{"formula": "inverse spinel magnesium indium sulfide", "sg": "Imma", "xc": "DFT-PBE", "formation energy [eV/atom]": -0.83}
{"formula": "CsErZnSe3", "sg": "Cmcm", "xc": "PBE0", "formation energy [eV/atom]": -1.63}
{"formula": "C15 CePt2", "xc": "r²SCAN+D4", "spin moment of Ce [μB]": 1.00}
{"formula": "monoclinic lanthanum niobate", "experimental value": "band gap 4.35 eV (monoclinic fergusonite, powder, UV-vis diffuse reflectance)", "xc": "B3LYP", "calculated band gap [eV]": 6.11}
{"formula": "rock-salt potassium chloride", "sg": "Fm-3m", "experimental value": "longitudinal speed of sound 3.933 km/s (rock salt, 295 K, Hill average from single-crystal elastic constants, ultrasonic pulse), transverse speed of sound 2.187 km/s (rock salt, 295 K, Hill average from single-crystal elastic constants, ultrasonic pulse), Debye temperature 235 K (calorimetric, limit T to 0 K)", "xc": "DFT (LDA)", "longitudinal speed of sound [km/s]": 4.26, "transverse speed of sound [km/s]": 2.31, "Debye temperature [K]": 240}
{"formula": "sodium bromate", "sg": "P213", "experimental value": "longitudinal speed of sound 3.945 km/s (cubic, single crystal, 300 K, Hill average of single-crystal constants, adiabatic, ultrasonic pulse), transverse speed of sound 2.235 km/s (cubic, single crystal, 298 K, Hill average of single-crystal constants, adiabatic, ultrasonic pulse), Debye temperature 247 K", "xc": "BEEF-vdW", "longitudinal speed of sound [km/s]": 3.77, "transverse speed of sound [km/s]": 2.20, "Debye temperature [K]": 287}
{"formula": "tetragonal scheelite bismuth orthovanadate", "xc": "DFT-r2SCAN", "formation energy [eV/atom]": -2.12}
{"formula": "3C-silicon carbide", "case": "based on the r2SCAN crystal structure", "experimental value": "electronic permittivity 6.48 (zincblende)", "xc": "r²SCAN with independent particles and HSE06's gap", "electronic permittivity": 6.12}
{"formula": "Heusler Ru2MnGa", "sg": "Fm-3m", "experimental value": "a = 5.992 Å (L21, 298 K)", "xc": "DFT-r2SCAN", "lattice constant a [Å]": 5.960}
{"formula": "vanadyl molybdate", "sg": "P4/n", "experimental value": "volume 13.30 Å³/atom (diffraction)", "xc": "BLYP", "volume [Å³/atom]": 16.4}
{"formula": "cubic BaF2", "sg": "Fm-3m", "case": "on the r2SCAN structure", "experimental value": "refractive index 1.474 (CaF2 structure, at 589 nm)", "xc": "r²SCAN with independent particles and r²SCAN's gap, at long wavelengths", "refractive index": 1.54, "birefringence": 0.000}
{"formula": "trippkeite copper(II) metaarsenite", "xc": "r²SCAN+rVV10", "isotropic shear modulus [GPa]": 17.8, "isotropic Young's modulus [GPa]": 47.0, "isotropic Poisson's ratio": 0.323, "elastic constant C11 [GPa]": 45.5, "elastic constant C12 [GPa]": 39.2, "elastic constant C13 [GPa]": 23.6}
{"formula": "c-boron nitride", "experimental value": "a = 3.615 Å (cubic (fcc))", "xc": "rVV10", "lattice constant a [Å]": 3.639}
{"formula": "tetragonal potassium dioxide", "experimental value": "formation enthalpy -284.93 kJ/mol (298 K)", "xc": "revPBE+D3", "formation energy [eV/atom]": -0.91}
{"formula": "hexagonal holmium manganite", "sg": "P63cm", "experimental value": "a = 6.142, c = 11.42 Å (hexagonal)", "xc": "SCAN", "lattice constant a [Å]": 6.057, "lattice constant c [Å]": 11.397}
{"formula": "BaLa2In2S7", "sg": "Pbam", "xc": "revPBE+D3", "formation energy [eV/atom]": -1.68}
{"formula": "CsCl-type CsBr", "sg": "Pm-3m", "experimental value": "band gap 7.3 eV (CsCl type, mostly low-temperature values)", "xc": "DFT-r2SCAN", "calculated least direct gap [eV]": 5.18}
{"formula": "wurtzite-stannite copper cadmium germanium sulfide", "sg": "Pmn21", "experimental value": "volume 19.85 Å³/atom (diffraction)", "xc": "optB88-vdW", "volume [Å³/atom]": 20.4}
{"formula": "B2 ScAg", "sg": "Pm-3m", "experimental value": "volume 19.86 Å³/atom (diffraction)", "xc": "RPBE", "volume [Å³/atom]": 21.1}
{"formula": "sylvanite (AgAuTe4)", "xc": "RPBE", "isotropic shear modulus [GPa]": 11.8, "isotropic Young's modulus [GPa]": 28.6, "isotropic Poisson's ratio": 0.217, "elastic constant C11 [GPa]": 41.3, "elastic constant C12 [GPa]": 10.3, "elastic constant C13 [GPa]": 13.5}
{"formula": "spinel disodium tungstate", "xc": "vdW-DF3-opt2", "calculated band gap [eV]": 5.03}
{"formula": "Bi3(TeO6)(BO3)", "sg": "P63", "experimental value": "volume 13.97 Å³/atom (293 K, diffraction)", "xc": "rev-vdW-DF2", "volume [Å³/atom]": 14.1}
{"formula": "zhangpeishanite (barium fluoride chloride)", "xc": "DFT (LDA)", "longitudinal speed of sound [km/s]": 4.19, "transverse speed of sound [km/s]": 2.15, "Debye temperature [K]": 257}
{"formula": "CsCl-type ScRh", "experimental value": "volume 16.45 Å³/atom (diffraction)", "xc": "DFT-r2SCAN", "volume [Å³/atom]": 16.6}